Computed values

| Formula | Space group | Case | Theory | Remark | Result | experiment |
|---|---|---|---|---|---|---|
| NiSc₂Mg₂ | Fmmm | - | SOGGA11 | - | DOS near E_F (about ±0.4 eV) 0.733 states/eV per atom | - |
| Al₂CuAsTe₂ | I4̄m2 | - | MS2 | doubtful: it includes the strain energy of another functional's geometry | formation energy per atom -0.42 eV/atom | - |
| zirconium disilicide (ZrSi₂) | P6₄22 | - | rSCAN | - | atomic volume 16.6 Å3/atom | ZrSi2 (Cmcm): volume = 16.79 Å³/atom (diffraction) |
| GaLiSTe | I2₁2₁2₁ | - | PET-OMAD-S (machine-learned potential) | - | arithmetic mean of the Voigt and Reuss shear moduli 17.52 GPa; Hill Young's modulus E_H 45.08 GPa; VRH Poisson's ratio 0.287; v_L (polycrystal) 3.779 km/s; polycrystalline transverse sound velocity 2.066 km/s; Debye temperature from elastic constants 238.1 K | - |
| wurtzite boron phosphide | P6₃mc | uniaxial [112̄0] strain of -0.8% | hybrid DFT (HSE06) | - | calculated smallest valence-to-conduction band gap at the same k-point 3.578 eV | BP (F-43m): smallest direct gap = 4.25 eV (film, photo- and electroreflectance) |
| tetragonal silicon disulfide | I4̄2d | (001) in-plane biaxial strain of -1.6% | DFT (r2SCAN) | - | cell length a 5.456 angstrom; length of lattice vector c 8.846 angstrom; mass density 2.326 g/cm3; average nearest-neighbor distance 2.135 angstrom; shortest S–neighbor distance in the first coordination shell 2.135 angstrom; longest S bond length in the first coordination shell 2.135 angstrom | unstrained SiS2 (I-42d): a = 5.42, c = 8.718 Å (diffraction); unstrained SiS2 (Ibam): density = 2020 kg/m³ (298 K) |
| TaTi3Si2Ge2 | Pmmm | - | MACE-MPA-0 (machine-learned potential) | - | bulk elastic modulus 140 GPa | - |
| La2RuRhGe2 | P-4m2 | - | PET-OMat-S (machine-learned potential) | - | arithmetic mean of the Voigt and Reuss shear moduli 35.44 GPa; Hill Young's modulus E_H 89.44 GPa; c11 150.2 GPa; c12 55.42 GPa; c13 32.86 GPa; c33 70.01 GPa | - |
| ScRhCu2 | I4/mmm | - | hybrid DFT (HSE06) | - | calculated E_gap 0.00 eV | - |
| Zn₄MgSSe₄ | I4̄m2 | uniaxial [001] strain of -1% | hybrid DFT (HSE06) | - | calculated smallest valence-to-conduction band gap at the same k-point 2.696 eV; strain energy 0.340 meV/atom; σ_uniaxial (tensile > 0) -0.466 GPa | - |
| barium fluoride (BaF₂) | P6̄2m | - | hybrid DFT (HSE06) | doubtful: it includes the strain energy of another functional's geometry | formation energy per atom -4.00 eV/atom | BaF2 (Fm-3m): formation enthalpy = -1207.1 kJ/mol, or -4.1703 eV/atom (298 K) |
| GaBNAs | P-6m2 | +0.5% biaxial strain in the (0001) plane | rev-vdW-DF2 | doubtful: the gap is so narrow that the bands may be crossed or inverted | calculated E_gap 0.13 eV | - |
| MgZnO2 | R3m | +1% biaxial strain in the (0001) plane | rigid-ion Morse (force field) | - | strain energy 1.712 meV/atom; direction-averaged in-plane stress σ_ip (positive for tension) 2.286 GPa | - |
| Al₂Mg₃O₆ | R3m | - | MACE-MPA-0+D3(BJ) (machine-learned potential) | - | atomic volume 10.7 Å3/atom | - |
| Zn₃CdS₄ | Amm2 | with the lattice vectors of MgZn₃S₄ | r2SCAN-L | - | calculated E_gap 2.03 eV | Cd0.25Zn0.75S (alloy, P63mc): band gap = 3.2 eV (film, optical absorption) |
| RhBaGeSi₂ | I4mm | - | PET-OMat-S (machine-learned potential) | - | formation energy per atom -0.52 eV/atom | - |